NbRu4Al3 (Cmmm), (100) plane strained biaxially by +0.8%; PET-MAD-S 1.6 (machine-learned potential); mean atomic volume 14 A^3/atom
SrMg6Al2 (P4/mmm), (001) plane strained biaxially by +1.5%; GGA-PBEsol; mean atomic volume 24 A^3/atom
V11Co (Immm), +1.2% [001] uniaxial strain; PET-OMat-S (machine-learned potential); mean atomic volume 13 A^3/atom
zinc indium selenide (ZnIn2Se4) (R3m), (0001) plane strained biaxially by +2%; rev-vdW-DF2; mean atomic volume 27 A^3/atom [experimental value: unstrained ZnIn2Se4 (I-4): volume 26.60 Å³/atom (diffraction)]
Tl2NbBr2I4 (I4/mmm); GGA-PBEsol; mean atomic volume 34 A^3/atom
Ca2ReRh3 (R-3m); GGA-PBEsol; mean atomic volume 18 A^3/atom
Co5Ni3 (Cmmm); r²SCAN; mean atomic volume 11 A^3/atom
Ti2AlN MAX phase, +0.8% [0001] uniaxial strain; GGA-PBEsol; mean atomic volume 13 A^3/atom
zirconium triselenide (ZrSe3) (Cmcm), (010) plane strained biaxially by -3%; r2SCAN+D3(BJ); mean atomic volume 23 A^3/atom [experimental value: unstrained ZrSe3 (P21/m): volume 23.89 Å³/atom (diffraction)]
tin carbide (SnC) (P3m1); PET-OMat-S (machine-learned potential); mean atomic volume 17 A^3/atom
Sc4Si2N (I4/mmm); r²SCAN; mean atomic volume 18 A^3/atom
AgCu2PTe4 (I-42m); MACE-MPA-0 (machine-learned potential); mean atomic volume 28 A^3/atom
MoNi7 (P-6m2), (0001) plane strained biaxially by +0.5%; LDA; mean atomic volume 11 A^3/atom
Zr2V2Ge3 (C2/m); PET-OMAD-S (machine-learned potential); mean atomic volume 17 A^3/atom
CrHfF6 (I4/mmm), ferromagnetic order; GGA-PBEsol; mean atomic volume 17 A^3/atom
Sr2WInO6 (Fm-3m); GGA-PBEsol; mean atomic volume 13 A^3/atom
Hf2In2C (R-3m); HSE; mean atomic volume 19 A^3/atom
Si2H7NS (Cc); r2SCAN+rVV10; mean atomic volume 12 A^3/atom
ordered Mg0.25Cd0.75S0.5Se0.5 (R3m), (0001) plane strained biaxially by +2%; GGA-PBEsol; mean atomic volume 21 A^3/atom
Ca2In (Cmcm), at 1.5 GPa; HSE; mean atomic volume 31 A^3/atom [experimental value: Ca2In (Pnma) at ambient pressure: volume 32.53 Å³/atom (diffraction)]
MgSc2Ir (P4/mmm); LDA; mean atomic volume 19 A^3/atom
AgAu2PdIn2 (P3m1); r²SCAN; mean atomic volume 18 A^3/atom
Hf2ZrO (Cc), (001) plane strained biaxially by +0.5%; MACE-MPA-0 (machine-learned potential); mean atomic volume 18 A^3/atom
MgVSe2 (C2/m); r²SCAN; mean atomic volume 20 A^3/atom